[GGA-PBEsol] CoPdNi (space group P3m1), +3% biaxial strain in the (11-20) plane, other dimensions held: ⟨dNN⟩ = 2.500 Å, min. Co–1NN distance = 2.455 Å, largest Co–ligand distance in the first coordination shell = 2.696 Å
[GGA-PBE] Sb2Te3, two-dimensional structure, isotropic in-plane strain of +1.5%: energy relative to the unstrained structure = 3.347 meV per atom, mean normal membrane stress (tension positive) = 1.067 N/m
[GW (G0W0@PBE)] rutile SnO2: calculated band gap Eg = 2.40 eV; vs experiment: band gap 3.6 eV (0 K)
[GGA-PBE] tetragonal BaCoSnTe4 (space group I-4) (remark: doubtful): mean density of states in a window of roughly ±0.2 eV centred on EF = 0.102 states/eV per atom, spin polarization near the Fermi level = -50.18 %
[GGA-PBE] TiSiSe4 (space group P2): reciprocal of the direction-averaged inverse hole effective mass = 0.797 m_0
[PBE0@PBE] tetragonal Si2CGe (space group I-42d), -0.75% biaxial strain parallel to (100): calculated band gap Eg = 1.60 eV
[PBEsol+D3] rhombohedral KLaTe2 (space group R-3m) (remark: doubtful: it includes the strain energy of another functional's geometry): E_form = -1.43 eV atom⁻¹
[GGA-PBE] HfZrO4 (space group P-4m2): calculated lowest direct band-gap energy E_dir = 4.412 eV
[PET-OMat-S (machine-learned potential)] MnNiSeTe (space group P3m1) (remark: without LO-TO splitting): highest-frequency Γ mode without LO–TO splitting = 178 cm⁻¹
[GGA-PBEsol] orthorhombic Ga3As2Sb (space group Imm2): average volume per atom = 24.5 Å^3/atom
[GGA-PBEsol] trigonal Al2MoO6 (space group P-31m): C13 = 162.4 GPa, C33 = 412.8 GPa, C44 = 211.0 GPa, VRH Poisson's ratio = 0.226, longitudinal sound speed in the polycrystalline material = 9.841 km/s, polycrystalline shear wave velocity = 5.853 km/s
[MACE-MPA-0+D3(BJ) (machine-learned potential)] rhombohedral TiZrO4 (space group R-3m): average volume per atom = 10.2 Å^3/atom
[GGA-PBE] tetragonal Co4SiP8 (space group I41/a): net spin moment = 0.00 μ_B/atom
[GGA-PBEsol] rock-salt LaP, -3% biaxial strain parallel to (001): energy relative to the unstrained structure = 33.72 meV per atom, average in-plane stress (tensile positive) = -7.182 GPa
[SevenNet-0 (machine-learned potential)] tetragonal Cu2CdO4 (space group I41/amd) (remark: without LO-TO splitting): highest-frequency Γ mode without LO–TO splitting = 567 cm⁻¹
[LDA] hexagonal NiSe (space group P63/mmc): average volume per atom = 14.3 Å^3/atom; vs experiment: volume 15.55 Å³/atom (diffraction)